Computed values

Experimentally, CdSe (P63mc) has a volume of 28.05 Å³/atom (diffraction). Calculations on cadmoselite (CdSe) with bond-order (force field) yield a volume of 28 Å³ per atom.
With MS0, we obtain for IrNiGe<sub>4</sub> (P4/mmm) a calculated band gap of 0.0 eV.
With r2SCAN+D3(BJ)-ATM, we obtain for Li<sub>3</sub>NbO<sub>4</sub> (I4/mmm) (under biaxial strain of -1.5% in the (110) plane) an energy relative to the unstrained cell of 3.260 meV/atom and a mean in-plane stress, positive in tension of -4.040 GPa.
With hybrid DFT (HSE06), we obtain for ordered Cs<sub>0.5</sub>K<sub>0.5</sub>Br (R-3m) (under 3 GPa) a calculated smallest direct gap of 5.839 eV.